{"compound": "Na6MnV2F18", "space_group": "P1", "method": "PBE+U", "magnetization M [μB per atom]": 0.18}
{"compound": "CuSnP2", "space_group": "I-42d", "method": "PBEsol", "mean atomic volume [Å3/atom]": 20.7}
{"compound": "GeSi13", "space_group": "R3m", "method": "PET-OMat-S (machine-learned potential)", "remark": "without LO-TO splitting", "highest Γ-point phonon frequency [cm⁻¹]": 502}
{"compound": "SnCl2", "system": "two-dimensional crystal", "method": "PBE", "calculated band gap [eV]": 2.37}
{"compound": "zincblende GeC", "space_group": "F-43m", "method": "LDA", "average electron effective mass [mₑ]": 0.33}
{"compound": "NaFe2O3", "space_group": "P-3m1", "system": "-0.75% uniaxial strain along [1-100]", "method": "MACE-MPA-0 (machine-learned potential)", "remark": "not the ground state", "mean atomic volume [Å3/atom]": 11.1, "experiment": "unstrained NaFe2O3 (P-3m1): volume = 10.42 Å³/atom (diffraction)"}
{"compound": "ZrSn3S8", "system": "two-dimensional crystal, +2.4% biaxial strain in its plane", "method": "PBEsol", "average electron effective mass [mₑ]": 0.39}
{"compound": "Rb5LiS6", "space_group": "Amm2", "method": "PBE", "E_f [eV atom⁻¹]": -0.86}
{"compound": "RbFe2Se3", "space_group": "Cmcm", "system": "on the lattice of CsFe2Se3", "method": "PBEsol", "magnetization M [μB per atom]": 0.97}
{"compound": "CuSn3O4", "space_group": "P4mm", "system": "-1.6% biaxial strain in the (001) plane", "method": "r2SCAN+D3(BJ)", "DOS near E_F (about ±0.2 eV) [states/eV per atom]": 0.189, "ΔE vs. the undeformed cell [meV atom⁻¹]": 6.294, "average in-plane normal stress (+ tensile, − compressive) [GPa]": -3.808}
{"compound": "Bi4Te2Se", "space_group": "R-3m", "method": "PET-OMAD-S+D3(BJ) (machine-learned potential)", "C44 [GPa]": 38.31}
{"compound": "SnGeO4", "space_group": "Cmmm", "method": "rigid-ion Morse (force field)", "remark": "without LO-TO splitting", "highest Γ-point phonon frequency [cm⁻¹]": 917}
{"compound": "Mg5SSe4", "space_group": "I-4m2", "method": "PET-OMAD-S (machine-learned potential)", "remark": "without LO-TO splitting", "highest Γ-point phonon frequency [cm⁻¹]": 349}
{"compound": "Au3CuNi2Sn2", "space_group": "Amm2", "method": "PBE", "DOS near E_F (about ±0.2 eV) [states/eV per atom]": 0.471}
{"compound": "GaTaO4", "space_group": "C2", "method": "MACE-MPA-0 (machine-learned potential)", "E_f [eV atom⁻¹]": -2.50}
{"compound": "GdRh2Cu2Ga8", "space_group": "Fmmm", "method": "PBE+U", "mean atomic volume [Å3/atom]": 16.2}
{"compound": "cubic CdSe", "space_group": "F-43m", "method": "HSE06@PBE", "calculated smallest valence-to-conduction band gap at the same k-point [eV]": 1.373, "experiment": "band gap = 1.7 eV (zincblende, 300 K)"}
{"compound": "ordered Hf0.25Ti0.75Si", "space_group": "Pm", "system": "-1.2% uniaxial strain along [001]", "method": "PBEsol", "mean atomic volume [Å3/atom]": 15.0}
{"compound": "ordered ZnSe0.5Te0.5", "space_group": "P3m1", "method": "PBEsol+D3", "C13 [GPa]": 36.41, "C33 [GPa]": 108.6, "C44 [GPa]": 17.72}
{"compound": "Li2La", "space_group": "Fd-3m", "method": "SevenNet-l3i5 (machine-learned potential)", "remark": "without LO-TO splitting", "highest Γ-point phonon frequency [cm⁻¹]": 378}
{"compound": "PdSn", "space_group": "Pnma", "system": "+1% biaxial strain in the (010) plane", "method": "RPBE", "DOS near E_F (about ±0.2 eV) [states/eV per atom]": 0.277, "ΔE vs. the undeformed cell [meV atom⁻¹]": 0.617, "average in-plane normal stress (+ tensile, − compressive) [GPa]": 0.336}
{"compound": "InAuO", "space_group": "Cmme", "method": "BLYP", "mean atomic volume [Å3/atom]": 23.5}
{"compound": "MgZnO2", "space_group": "P3m1", "method": "rigid-ion Morse (force field)", "Hill shear modulus [GPa]": 34.33, "Hill-averaged Young's modulus [GPa]": 94.85, "energy relative to the Pmn21 phase [meV atom⁻¹]": 1.08}
{"compound": "rocksalt ZrN", "method": "PBE", "K_0 [GPa]": 250, "experiment": "bulk modulus = 248 GPa"}
{"compound": "YBr3", "space_group": "Pm-3m", "method": "HSE06", "calculated smallest valence-to-conduction band gap at the same k-point [eV]": 4.716}
{"compound": "ordered GaSe0.5S0.5", "space_group": "P-6m2", "method": "PBE+D3(BJ)", "lowest q = 0 optical phonon frequency ν_opt (minus sign if imaginary) [cm⁻¹]": 22.75}
{"compound": "Ba2ZrSnO6", "space_group": "P4/mmm", "method": "HSE06@PBE", "calculated band gap [eV]": 5.21, "experiment": "BaZr0.5Sn0.5O3 (alloy, Pm-3m): band gap = 4.2 eV (UV-vis diffuse reflectance at room temperature)"}
{"compound": "CoCuAl2", "space_group": "P4/mmm", "method": "PBEsol", "a [Å]": 2.841, "c-axis lattice parameter [Å]": 5.975, "theoretical density [g/cm^3]": 6.076, "mean nearest-neighbour distance [Å]": 2.477}
{"compound": "ordered Ga0.5Al0.5As", "space_group": "P3m1", "method": "r2SCAN", "remark": "doubtful: it includes the strain energy of another functional's geometry", "energy relative to the Cm phase [meV atom⁻¹]": 0.13}
{"compound": "ZrCo6Ge3Si3", "space_group": "P-6m2", "system": "+2.4% biaxial strain in the (0001) plane", "method": "LDA", "calculated band gap [eV]": 0.00}
{"compound": "HfNb5", "space_group": "P2/m", "method": "PET-OMat-S (machine-learned potential)", "Hill shear modulus [GPa]": 19.95, "Hill-averaged Young's modulus [GPa]": 57.29}
{"compound": "CdFePBr", "system": "sheet", "method": "rSCAN", "remark": "not the ground state", "WF [eV]": 5.41}